Simulation summary

ordered AgAl0.5In0.5 (R3m, no. 160)
functional: WC
average volume per atom: 19.7 Å³ per atom

Pt2SeS (Fmmm)
functional: PET-MAD-S 1.6 (machine-learned potential)
average volume per atom: 20.2 Å³ per atom

Ta2VN3 (P-62c, no. 190)
functional: OFR2
average volume per atom: 10.7 Å³ per atom

K3ClBr2 (P-3m1, no. 164)
functional: WC
average volume per atom: 33.5 Å³ per atom

AgAl5 (Pmmm)
functional: HSEsol
average volume per atom: 16.3 Å³ per atom

Pd3Cu2Ge (Cmmm, no. 65)
functional: SOGGA
average volume per atom: 13.3 Å³ per atom

W2RuNi (Pmm2, no. 25)
functional: r²SCAN-L
average volume per atom: 14.2 Å³ per atom

W3Ti (Pm-3n, no. 223)
functional: PBEsol
average volume per atom: 15.8 Å³ per atom

Zr2CN4 (P-3m1, no. 164)
functional: PET-OMAD-S (machine-learned potential)
average volume per atom: 12.3 Å³ per atom

SrAu2Zn (R-3m, no. 166)
functional: HSE06
average volume per atom: 24.0 Å³ per atom

Cs2K2ZnBi2 (R-3m)
functional: PBEsol
average volume per atom: 47.7 Å³ per atom

NiV (Pm-3m, no. 221)
functional: HSE06
average volume per atom: 12.6 Å³ per atom

CsTcF6 (Fm-3m, no. 225)
functional: r2SCAN
average volume per atom: 29.1 Å³ per atom

Cu2HfP2 (P-3m1, no. 164)
functional: r2SCAN
average volume per atom: 15.2 Å³ per atom

SrInAlGe2 (P3m1)
functional: MACE-MPA-0 (machine-learned potential)
average volume per atom: 25.5 Å³ per atom

BaRh6Si4 (P-6m2, no. 187)
functional: SOGGA
average volume per atom: 14.7 Å³ per atom

PdAuCuZn (Pmmm, no. 47)
functional: PBEsol
average volume per atom: 14.0 Å³ per atom

Mg2GeO4 (Imma, no. 74), +1% [001] uniaxial strain
functional: rigid-ion Morse (force field)
average volume per atom: 10.6 Å³ per atom
measured: unstrained Mg2GeO4 (Fd-3m): volume 10.01 Å³/atom (diffraction)

layered hexagonal MgMoN2, -3% (10-10) biaxial strain
functional: AM05
average volume per atom: 9.2 Å³ per atom
measured: unstrained MgMoN2 (P63/mmc): volume 9.68 Å³/atom (298 K, diffraction)

CuAgCl2 (P-4m2, no. 115)
functional: PET-OMat-S (machine-learned potential)
average volume per atom: 23.2 Å³ per atom

2H-WS2 (P63/mmc)
functional: rev-vdW-DF2
average volume per atom: 18.0 Å³ per atom
measured: volume 17.68 Å³/atom (diffraction)

Nb2Si (I4/mcm)
functional: r2SCAN
average volume per atom: 16.3 Å³ per atom

Al4S2TeSe3 (P1, no. 1)
functional: PBEsol
average volume per atom: 24.9 Å³ per atom

MgCd2S2Se (Imm2, no. 44), at p = 3 GPa
functional: HSE06
average volume per atom: 24.5 Å³ per atom